Pt(111) [Fm-3m]/PrAlO3(0001) [R-3c] / r2SCAN+rVV10 with HSE06 band edges (remark: this method failed a lab check: a barrier's change between two metals on one substrate; 4f levels left out) / ΦBn 2.36 eV / ΦBp 3.09 eV
β-Al1.25Ga0.75O3/β-Ga2O3 on β-AlIn0.25Ga0.75O3(010) / a dielectric-dependent hybrid with spin–orbit coupling (remark: this method failed a lab check: barrier for holes) / valence band step from β-Ga2O3 to β-Al1.25Ga0.75O3 -0.0760 eV
P63/mmc Nb4AlC3(0001) on Fddd RuGa2(001) / r2SCAN+rVV10 with HSE06 band edges (remark: this method failed a lab check: a barrier's change between two metals on one substrate) / ΦBn 0.782 eV / ΦBp -0.193 eV
CaF2(110) [Fm-3m] on AlP(110) [F-43m] / r2SCAN+rVV10 with HSE06 band edges / valence band step from AlP to CaF2 -5.64 eV / conduction band step from AlP to CaF2 1.58 eV
Rb2Se(110) [Fm-3m] on top of SrTiO3(110) [Pm-3m] / r2SCAN+rVV10 / work of separation W_sep 0.765 J m-2 / shortest interatomic distance across the interface 2.80 Å / interface dipole -1.62 eV
Pca21 HfO2(100) on Fm-3m BaSe(100) / r2SCAN+rVV10 / work of separation W_sep 0.871 J m-2 / shortest interatomic distance across the interface 2.55 Å / interface dipole 1.65 eV
film of Cu(001) on Y2SiO5(−111) (X2 oxyorthosilicate type) / r2SCAN+rVV10 (remark: this method failed a lab check: a work of adhesion's change between two substrates) / work of separation W_sep 1.06 J m-2 / Wad (capped at 2γ_metal) 1.06 J m-2 / wetting angle 119 deg
IrO2(100) [P42/mnm]/BaS3(100) [P-421m], fit 3 / r2SCAN+rVV10 with HSE06 band edges (remark: this method failed a lab check: a barrier's change between two metals on one substrate) / ΦBn 1.56 eV / ΦBp 0.889 eV
CoSi(110) [P213] on top of BeSe(110) [F-43m] / r2SCAN+rVV10 (remark: this method failed a lab check: work of separation) / work of separation W_sep 0.600 J m-2
In0.5625Al0.4375As0.875Sb0.125/In0.5Ga0.5As on InP(001) / HSE06 with spin–orbit coupling / conduction band step from In0.5625Al0.4375As0.875Sb0.125 to In0.5Ga0.5As -0.386 eV / valence band step from In0.5Ga0.5As to In0.5625Al0.4375As0.875Sb0.125 -0.00159 eV / calculated bandgap of In0.5625Al0.4375As0.875Sb0.125 1.04 eV / calculated bandgap of In0.5Ga0.5As 0.652 eV
In(110) [I4/mmm] on top of TaS3(10-2) [P21/m] / r2SCAN+rVV10 / work of separation W_sep 0.588 J m-2 / shortest interatomic distance across the interface 2.70 Å / work function of In minus that of TaS3 -0.610 eV
Ba2CaO3 in P-3m1, no. 164 / r²SCAN / V/N 18.6 A^3/atom
PdTe2(0001) [P-3m1] on top of Ir2P(111) [Fm-3m] / r2SCAN+rVV10 / work of separation W_sep 2.03 J m-2 / shortest interatomic distance across the interface 2.52 Å / work function of PdTe2 minus that of Ir2P -0.164 eV
vertical HfSe2/WS2 heterostructure of monolayers / HSE06 with r2SCAN's spin-orbit shift / calculated bandgap of WS2 2.04 eV / calculated bandgap of HfSe2 1.13 eV
B2 TiCo in Pm-3m / r²SCAN / modulus of rigidity 90 GPa / E-modulus 226 GPa; vs measured: shear modulus = 54 GPa, Young's modulus = 143 GPa
La2Zr2O7(110) [Fd-3m] on top of LiI(100) [Fm-3m], fit 2 / r2SCAN+rVV10 / work of separation W_sep 0.447 J m-2 / shortest interatomic distance across the interface 1.78 Å / interface dipole -0.560 eV
Sn(100) on NaF(110) (rock salt structure) / r2SCAN+rVV10 (remark: this method failed a lab check: a work of adhesion's change between two substrates) / work of separation W_sep 0.350 J m-2 / Wad (capped at 2γ_metal) 0.348 J m-2 / wetting angle 114 deg
Bi2Al4O9(001) [Pbam] on Si(110) [Fd-3m], fit 3 / r2SCAN+rVV10 with HSE06 band edges / valence band step from Si to Bi2Al4O9 -2.10 eV / conduction band step from Si to Bi2Al4O9 0.642 eV
vertical GeS/HfS2 heterostructure of monolayers / HSE06 with r2SCAN's spin-orbit shift / calculated bandgap of HfS2 2.01 eV / calculated bandgap of GeS 2.38 eV
GaPO4(0001) [P3121] on KNO3(11-20) [R3m] / r2SCAN+rVV10 with HSE06 band edges / valence band step from KNO3 to GaPO4 -0.443 eV / conduction band step from KNO3 to GaPO4 1.22 eV
Pmc21 ScAlN2(100) [wurtzite (11-20)] on I-42d AgInTe2(110) / r2SCAN+rVV10 with HSE06 band edges / valence band step from AgInTe2 to ScAlN2 -0.705 eV / conduction band step from AgInTe2 to ScAlN2 2.71 eV
EuTi2Sb2O in P4/mmm, no. 123 / r²SCAN / V/N 21.6 A^3/atom
Ia-3 Sc2O3(100) on Ibam Ba2ZnSb2(010) / r2SCAN+rVV10 with HSE06 band edges / valence band step from Ba2ZnSb2 to Sc2O3 -3.84 eV / conduction band step from Ba2ZnSb2 to Sc2O3 1.23 eV
C2/c GdNbO4(110) on Pnnm CaBr2(110) / r2SCAN+rVV10 / work of separation W_sep 0.718 J m-2 / shortest interatomic distance across the interface 2.25 Å / interface dipole -1.81 eV
Ba2ZrO4(001) [I4/mmm] on top of NaBr(100) [Fm-3m] / r2SCAN+rVV10 / work of separation W_sep 0.689 J m-2 / shortest interatomic distance across the interface 2.49 Å / interface dipole -2.03 eV
film of Ag(111) on PbF2(111) (fluorite type) / r2SCAN+rVV10 with HSE06 band edges / ΦBn 2.26 eV
Hf2N2S(0001) [P-3m1] on RuAs2(010) [Pnnm] / r2SCAN+rVV10 with HSE06 band edges / valence band step from RuAs2 to Hf2N2S -0.737 eV / conduction band step from RuAs2 to Hf2N2S 0.0147 eV
VN(100) [Fm-3m] on top of CuAl2(101) [I4/mcm] / r2SCAN+rVV10 / work of separation W_sep 1.68 J m-2 / shortest interatomic distance across the interface 1.90 Å / work function of VN minus that of CuAl2 -1.04 eV
Nb5Sn in Cmmm / r²SCAN / modulus of rigidity 54 GPa / E-modulus 147 GPa
HfS2(0001) [P-3m1] on top of KN3(100) [I4/mcm] / r2SCAN+rVV10 / work of separation W_sep 0.249 J m-2 / shortest interatomic distance across the interface 3.23 Å / interface dipole -0.00147 eV
Al(100) [Fm-3m] on top of BiOBr(001) [P4/nmm] / r2SCAN+rVV10 / shortest interatomic distance across the interface 3.38 Å / interface dipole -0.482 eV
GeS(100) [Pnma] on SrZnO2(001) [Pnma] / r2SCAN+rVV10 with HSE06 band edges / valence band step from SrZnO2 to GeS 2.66 eV / conduction band step from SrZnO2 to GeS 0.496 eV